monoclinic YSc2In2N5 [#8], (001) in-plane biaxial strain of -1% | DFT (PBEsol) | average electron effective mass 0.44 m₀
AlInGa6Sb8 [F-43m] | r2SCAN meta-GGA | calculated energy gap 0.4 eV
cubic Mg3CTe [#221], (001) in-plane biaxial strain of +1.6% | PET-OMat-S (machine-learned potential) | volume 19 Å³/atom
ScInAl2N4 [P2/m] | DFT (PBEsol) | Debye characteristic temperature from elastic data 784.2 K
trigonal Sn2Ge7C3 [#156] | DFT (PBE) | density 5.487 g cm⁻³ | mean nearest-neighbour (NN) spacing 2.170 Å | lattice parameter a 3.754 Å | c 19.39 Å | ⟨d_NN⟩ (C site, 4-fold coordination) 2.131 Å
Ga2AlAs2P [I-4m2] | PBE+D3 | elastic stiffness coefficient c13 50.44 GPa | elastic stiffness coefficient c33 111.4 GPa | elastic stiffness coefficient c44 55.91 GPa | Hill-averaged Poisson ratio 0.242 | empirical Vickers hardness estimate 6.662 GPa | longitudinal acoustic velocity (polycrystalline average) 5.500 km/s
orthorhombic Mg2CrSeO8 [#38] | DFT (PBEsol) | calculated direct gap E_g,dir 2.575 eV
orthorhombic KNaNiF4 [#42], (110) in-plane biaxial strain of +1% | DFT (PBE) | magnetic moment 0.0 μB/atom
orthorhombic Mg3ZnO4 [#25], (010) in-plane biaxial strain of -1.5% | DFT (PBEsol) | lattice parameter a 3.439 Å | lattice parameter b 4.280 Å | c 5.934 Å | density 3.846 g cm⁻³ | mean nearest-neighbour (NN) spacing 1.977 Å | minimum first-shell distance around O 1.970 Å
rock-salt ZrN [Fm-3m] | DFT-LDA | elastic stiffness coefficient c44 130.9 GPa | Hill-averaged Poisson ratio 0.248 | longitudinal acoustic velocity (polycrystalline average) 8.226 km/s | transverse acoustic velocity v_T in polycrystalline form 4.760 km/s | Debye characteristic temperature from elastic data 697.3 K; vs measured: C44 = 138 GPa (rock salt), Poisson's ratio = 0.25, Debye temperature = 515 K (calorimetric, heat capacity)
tetragonal MgAl2HfO6 [#121] | MACE-MPA-0 (machine-learned potential) | lowest Γ-point phonon frequency excluding acoustic modes (imaginary reported as negative) -298.6 cm⁻¹
cubic Mg3ZnN [#221] | SCAN | formation enthalpy -0.4 eV per atom
BaAl2HfO6 [P4/mmm], at 2.5 GPa | revPBE | average electron effective mass 0.54 m₀
TaRu3O8 [Cmmm] | DFT (PBEsol) | formation enthalpy -1.6 eV per atom
NiAs-type MnTe | HSE06 hybrid DFT | largest local spin magnetic moment μ_spin 4.383 Bohr magnetons; vs measured: ordered moment = 5 μB (NiAs type, for Mn)
orthorhombic Al2InN3 [#36], (001) in-plane biaxial strain of +1.5% | MACE-MPA-0 (machine-learned potential) | lowest Γ-point phonon frequency excluding acoustic modes (imaginary reported as negative) 120.4 cm⁻¹